DFT results

HISS run on Sc4Rh2CoPd in R-3m (remark: doubtful: a missing or small moment may come from starting with too little spin, or none) finished: density of states N(E) averaged over approximately EF ± 0.4 eV = 0.431 states/eV per atom
WC run on Ba₂SrBr₆ in P31m, #157, Baᵢ× defect, vs. pure elements, 27 atoms/cell (remark: doubtful: it includes the strain energy of another functional's geometry) finished: ΔEf = 1.75 eV
SOGGA run on Sr₂CaAg₃(10-10) surface in P-3m1, #164, 4.6 Å thick film finished: density of states N(E) averaged over approximately EF ± 0.2 eV = 0.600 states/eV per atom
HSE run on LaInSe₂ in Pmc2₁, #26 finished: lattice parameter a = 4.390 angstrom, unit-cell parameter b = 6.011 angstrom, c-axis lattice parameter = 8.043 angstrom, calculated density = 6.443 g/cm3, nearest-neighbor distance averaged over all atoms = 2.816 angstrom, ⟨dNN⟩ for In = 2.658 angstrom
GGA-PBEsol run on CsScHgF₆ in P312, #149 finished: enthalpy of formation = -2.87 eV atom⁻¹
r²SCAN+SOC run on RuRh(0001) surface in P-3m1, #164, 17.1 Å thick film finished: density of states N(E) averaged over approximately EF ± 0.2 eV = 1.036 states/eV per atom
PET-OMat-S (machine-learned potential) run on Fe₄Pt₃Cu₂ in C2/m, #12 finished: volume per atom = 13.3 Å3/atom
HSE run on TaZn₂Ga₄ in I4/mmm, #139, Gaᵢ× defect, 28-atom simulation cell finished: density of states N(E) averaged over approximately EF ± 0.4 eV = 0.294 states/eV per atom
r²SCAN run on Ta₂Mo₃(0001) surface in R-3m, #166, 13.9 Å thick film finished: E_surf = 3.66 J m⁻²
r²SCAN run on PdSnTe₄ in P2/m, #10 finished: lattice parameter a = 5.617 angstrom, unit-cell parameter b = 4.170 angstrom, c-axis lattice parameter = 7.203 angstrom
DFT-LDA run on Ag₇Al in C2/m, #12, V_Ag× defect (next to 10 Ag and 2 Al), 32-atom cell, Ag-rich growth conditions (remark: doubtful: it includes the strain energy of another functional's geometry) finished: ΔEf = 1.18 eV
GGA-PBEsol run on LaY4Al2 in R-3m, (11-20) surface, 8.0 Å film finished: E_surf = 1.12 J m⁻²
r²SCAN run on RuB in Immm, #71 finished: density of states N(E) averaged over approximately EF ± 0.2 eV = 0.293 states/eV per atom, Fermi velocity averaged over the Fermi surface = 6.508 10⁵ m/s
r²SCAN+rVV10 run on GeBi2Te4 in R-3m, Hg substituting for Bi, 1 in 8 finished: calculated max. energy gap near EF = 0.917 eV, calculated HOMO-LUMO energy gap ΔEHL = 0.000 eV; vs experimental value: undoped GeBi2Te4 (R-3m): band gap 0.2 eV
rev-vdW-DF2 run on Ge2O3 in R-3, sheet, 1 layer finished: calculated energy band gap = 3.65 eV
r²SCAN run on In₅AlAs₄Sb₂ in P1, #1 finished: lattice parameter a = 4.372 angstrom, unit-cell parameter b = 7.185 angstrom, c-axis lattice parameter = 11.53 angstrom
r²SCAN run on La₂Pt₄Ga₃Si in P-4m2, #115, Si_Ga× defect (4-fold site), vs. pure elements, 30 atoms/cell finished: ΔEf = -0.27 eV
HSE run on K₂MoO₂S₂ in C2/c, #15, Moᵢ× defect, 28-atom simulation cell (remark: doubtful) finished: largest local spin magnetic moment μ_spin = 1.782 μB
GGA-PBEsol run on Ca₂AuGa in Fm-3m, #225, Si_Ga defect, 1 of 8 replaced finished: energy of substitution = 0.10 eV
r²SCAN run on Ti₄SnTe₈ in I-4m2, #119, Ti_Te× defect (3-fold site), 26-atom simulation cell finished: density of states N(E) averaged over approximately EF ± 0.4 eV = 0.386 states/eV per atom, spin polarisation near the Fermi level = 57.93 %, total spin magnetic moment of the cell = 9.709 μB, largest local spin magnetic moment μ_spin = 1.738 μB
optB88-vdW run on LuAuIn in P31m, #157, Cd_Au defect (next to 3 In and 6 Lu), 1 of 9 replaced finished: density of states N(E) averaged over approximately EF ± 0.4 eV = 0.328 states/eV per atom
HSE run on BaPdAg₂In₄(10-10) surface in R-3m, #166, 4.0 Å thick film finished: work function = 3.72 eV
r²SCAN+rVV10 run on PtInF6 in C2/m, sheet, 1 layer finished: work function = 6.30 eV
r²SCAN+D3(BJ) run on NbSe₂ICl in P-1, #2, I_Cl× defect, 30-atom simulation cell finished: average outward displacement of the defect's nearest neighbors = 0.066 angstrom, max. displacement of host atoms = 0.154 angstrom
PET-OMat-S (machine-learned potential) run on Nb₃Au₂ in I4/mmm, #139, As_Au defect, 1 of 10 replaced finished: energy of substitution = 0.14 eV
HSE12s run on Hf₂Mo₂C₃(001) surface in C2/m, #12, 15.6 Å thick film (remark: doubtful: it includes the strain energy of another functional's geometry) finished: E_surf = 2.45 J m⁻²
PBEsol+DMFT run on MgFeSn₂O₆ in R3, #146 finished: maximum dynamically screened moment of a d shell in the paramagnetic state = 3.863 μB, maximum instantaneous local moment of a d shell = 3.882 μB
BLYP run on MgTe(010) surface in Pmmn, #59, 14.0 Å thick film finished: electron affinity (EA) = 2.92 eV
AM05 run on HfSnO₄ in P-42₁m, #113, Ga_Sn defect, 1 of 4 replaced (remark: doubtful) finished: total spin magnetic moment of the cell = 0.001 μB, largest local spin magnetic moment μ_spin = 0.000 μB
PET-OMat-S (machine-learned potential) run on H₂InAsO₅ in P-1, #2, Cd_In defect, 1 of 4 replaced finished: energy of substitution = 2.56 eV
EV93 run on YAgAl4Ge2 in R-3m, (10-10) surface, 6.1 Å film finished: density of states N(E) averaged over approximately EF ± 0.2 eV = 0.451 states/eV per atom
EAM (force field) run on CoNiCu₂ in R3m, #160 (remark: without LO-TO splitting) finished: highest optical phonon frequency at Γ = 303 cm-1